{"compound": "SnSi3C4", "space_group": "P3m1", "system": "In substitutional on Si (site 1 of 3), under -1.5% of biaxial strain in the (0001) plane (on the ordered crystal's own axes), 8.33% In", "method": "LDA", "calculated largest gap near EF [eV]": 0.951, "calculated E_LUMO − E_HOMO [eV]": 0.000}
{"compound": "Zn6SSe5", "space_group": "P3m1", "system": "neutral native Zn interstitial, 48-atom cell", "method": "r2SCAN", "remark": "doubtful", "calculated largest gap near EF [eV]": 0.865}
{"compound": "ScInN2", "space_group": "P2/m", "system": "neutral Sc-on-In antisite defect (site 1 of 2), 24-atom cell", "method": "HSE06", "calculated largest gap near EF [eV]": 2.666, "calculated E_LUMO − E_HOMO [eV]": 2.666}
{"compound": "WSeTe", "system": "neutral Se monovacancy in a sheet, 36-atom cell", "method": "PBE", "calculated largest gap near EF [eV]": 1.069, "calculated E_LUMO − E_HOMO [eV]": 1.069}
{"compound": "Si2GeN4", "space_group": "P21/m", "system": "neutral O interstitial, 28-atom cell", "method": "HSE06@PBE", "calculated largest gap near EF [eV]": 5.172, "calculated E_LUMO − E_HOMO [eV]": 5.172}
{"compound": "CsRbSnI6", "space_group": "F-43m", "method": "PBE0", "calculated largest gap near EF [eV]": 2.092, "calculated E_LUMO − E_HOMO [eV]": 1.396}
{"compound": "HfTiS3Se", "space_group": "P3m1", "system": "neutral Se monovacancy, 24-atom cell", "method": "HSE06", "remark": "doubtful: the moment doesn't fit the electron count, so bands are partly filled on this k-mesh", "calculated largest gap near EF [eV]": 0.205, "calculated E_LUMO − E_HOMO [eV]": 0.000, "M_tot per cell [μB]": 1.5, "maximum spin magnetic moment on a single atom [μB]": 0.246}
{"compound": "K3ClI2", "space_group": "C2/m", "system": "neutral Cl vacancy, under +2.4% of biaxial strain in the (11-20) plane (on the ordered crystal's own axes), 24-atom cell", "method": "r2SCAN", "calculated largest gap near EF [eV]": 3.069, "calculated E_LUMO − E_HOMO [eV]": 0.482}
{"compound": "α-quartz-type beryllium fluoride", "system": "O substitutional on F, 1 in 18", "method": "r2SCAN", "calculated largest gap near EF [eV]": 5.571, "calculated E_LUMO − E_HOMO [eV]": 2.315}
{"compound": "tetragonal hafnium oxide", "method": "PBEsol", "calculated largest gap near EF [eV]": 4.535, "calculated E_LUMO − E_HOMO [eV]": 4.535, "observed": "HfO2 (phase not stated): band gap 5.65 eV (indirect)"}
{"compound": "SiO2", "space_group": "Ima2", "system": "neutral Si vacancy, 36-atom cell", "method": "HSE06@PBE", "calculated largest gap near EF [eV]": 3.648, "calculated E_LUMO − E_HOMO [eV]": 1.041, "M_tot per cell [μB]": 4, "maximum spin magnetic moment on a single atom [μB]": 0.545, "observed": "undoped SiO2 (α-quartz, P3121): band gap 8.9 eV"}
{"compound": "GaAlO3", "space_group": "R-3", "method": "LDA", "calculated largest gap near EF [eV]": 4.008, "calculated E_LUMO − E_HOMO [eV]": 4.008, "observed": "GaAlO3 (alloy, R-3c): band gap 6.45 eV (film, XPS energy-loss onset)"}
{"compound": "Si3GeO8", "space_group": "C2", "method": "PBE0@PBE", "calculated largest gap near EF [eV]": 7.515, "calculated E_LUMO − E_HOMO [eV]": 7.515}
{"compound": "3R-MoSSe", "space_group": "R3m", "system": "Sb substitutional on Se, 14.3% Sb", "method": "PBE+D3(BJ)", "calculated largest gap near EF [eV]": 0.520, "calculated E_LUMO − E_HOMO [eV]": 0.000, "observed": "MoSSe (P3m1): optical gap 1.68 eV (film, 1 layer, photoluminescence)"}
{"compound": "Ge3Si7", "space_group": "R3m", "system": "As substituting for Ge (site 2 of 3), 1 in 9", "method": "GFN1-xTB (tight binding)", "calculated largest gap near EF [eV]": 0.387, "calculated E_LUMO − E_HOMO [eV]": 0.000, "observed": "Si0.70Ge0.30 (alloy, amorphous): optical gap 1.5 eV (film, hydrogenated amorphous alloy)"}
{"compound": "GaAlN2", "space_group": "P3m1", "system": "P substitutional on N (next to 3 Al and 1 Ga), 1 in 18", "method": "HSE06@PBE", "calculated largest gap near EF [eV]": 3.482, "calculated E_LUMO − E_HOMO [eV]": 3.482}
{"compound": "Na4CuPdF8", "space_group": "P-1", "method": "HSE06", "remark": "doubtful", "calculated largest gap near EF [eV]": 3.562}
{"compound": "zinc germanium phosphide", "space_group": "P-4m2", "system": "neutral Zn-on-Ge antisite defect, 32-atom cell", "method": "r2SCAN", "calculated largest gap near EF [eV]": 0.429, "calculated E_LUMO − E_HOMO [eV]": 0.000, "observed": "undoped ZnGeP2 (I-42d): band gap 2.0 eV (single crystal, absorption edge and electroreflectance)"}
{"compound": "Al3InB2N6", "space_group": "P1", "system": "O substitutional on N (site 4 of 6), 5.56% O", "method": "rSCAN", "calculated largest gap near EF [eV]": 2.755, "calculated E_LUMO − E_HOMO [eV]": 0.000}
{"compound": "Zn2HgSeTe2", "space_group": "P3m1", "method": "PBE0", "calculated largest gap near EF [eV]": 1.312, "calculated E_LUMO − E_HOMO [eV]": 1.312}
{"compound": "AlN", "space_group": "F-43m", "system": "C substituting for N, 1 in 27", "method": "HSE06+D3(BJ)-ATM", "calculated largest gap near EF [eV]": 3.265, "calculated E_LUMO − E_HOMO [eV]": 0.000, "M_tot per cell [μB]": 1, "maximum spin magnetic moment on a single atom [μB]": 0.382, "observed": "undoped AlN (zinc blende, F-43m): band gap 5.34 eV (indirect)"}
{"compound": "zinc metasilicate", "space_group": "Imm2", "system": "N substitutional on O (site 4 of 4), 16.7% N", "method": "r2SCAN+D4", "calculated largest gap near EF [eV]": 1.561, "calculated E_LUMO − E_HOMO [eV]": 0.921}
{"compound": "manganese chromite", "space_group": "F-43m", "system": "neutral O monovacancy (site 2 of 2), 28-atom cell", "method": "AM05", "calculated largest gap near EF [eV]": 0.469, "calculated E_LUMO − E_HOMO [eV]": 0.469, "observed": "undoped MnCr2O4 (Fd-3m): band gap 2.5 eV (single crystal, 10 K, optical conductivity onset from reflectivity)"}
{"compound": "Zn2HfO4", "space_group": "I41/amd", "system": "P substitutional on O, 1 in 16", "method": "PW91", "remark": "doubtful", "calculated largest gap near EF [eV]": 1.068}
{"compound": "SrMg2CS", "space_group": "P3m1", "system": "neutral S vacancy, 30-atom cell", "method": "HSE06@PBE", "calculated largest gap near EF [eV]": 1.811, "calculated E_LUMO − E_HOMO [eV]": 1.811}
{"compound": "KSbSe2", "space_group": "P2/c", "system": "Br substitutional on Se (site 2 of 2), 1 in 16", "method": "LDA", "calculated largest gap near EF [eV]": 0.713, "calculated E_LUMO − E_HOMO [eV]": 0.000}
{"compound": "HfZrS2Se2", "space_group": "P3m1", "system": "As substitutional on S (next to 3 Hf), under +1% of biaxial strain in the (0001) plane, 1 in 8", "method": "HSE03", "remark": "doubtful", "calculated largest gap near EF [eV]": 0.385, "M_tot per cell [μB]": 0.500, "maximum spin magnetic moment on a single atom [μB]": 0.104}
{"compound": "PbSnSTe", "space_group": "R3m", "method": "PBE+rVV10L", "calculated largest gap near EF [eV]": 0.300, "calculated E_LUMO − E_HOMO [eV]": 0.300}
{"compound": "Y6InAlN8", "space_group": "C2/m", "method": "HSE03", "calculated largest gap near EF [eV]": 1.470, "calculated E_LUMO − E_HOMO [eV]": 1.470}
{"compound": "In2Ga2Se3Te", "space_group": "P3m1", "system": "neutral Se monovacancy (site 1 of 3), 32-atom cell", "method": "PBE+D3(BJ)", "calculated largest gap near EF [eV]": 0.222, "calculated E_LUMO − E_HOMO [eV]": 0.222}
{"compound": "BiFe2AlO6", "space_group": "R3", "method": "r2SCAN0", "calculated largest gap near EF [eV]": 3.938, "calculated E_LUMO − E_HOMO [eV]": 3.938, "maximum spin magnetic moment on a single atom [μB]": 4.029}
{"compound": "cubic boron arsenide", "space_group": "F-43m", "system": "S substitutional on As, 1 in 16", "method": "PBE+D3(BJ)", "calculated largest gap near EF [eV]": 1.260, "calculated E_LUMO − E_HOMO [eV]": 0.000, "observed": "undoped BAs (zincblende, F-43m): band gap 1.82 eV"}